Calculated properties

| Crystal | Symmetry | Case | lab value | Method | Result |
|---|---|---|---|---|---|
| HfZrN | Cmmm | -1% axial strain in the [010] direction | - | PET-OMat-S (machine-learned potential) | energy relative to the unstrained cell 1.181 meV/atom; uniaxial stress, positive in tension -2.401 GPa |
| Cd3InScO6 | R3m | at 10 GPa | - | PBEsol | volume 14 Å³/atom |
| K4PbO4 | P-1 | at 1 GPa | K4PbO4 (P-1) at ambient pressure: volume 20.79 Å³/atom (diffraction) | PBE | volume 22 Å³/atom |
| ZrTiGe2Si2 | F222 | - | - | WC | density of states within about 0.2 eV of the Fermi level 0.361 states/eV per atom |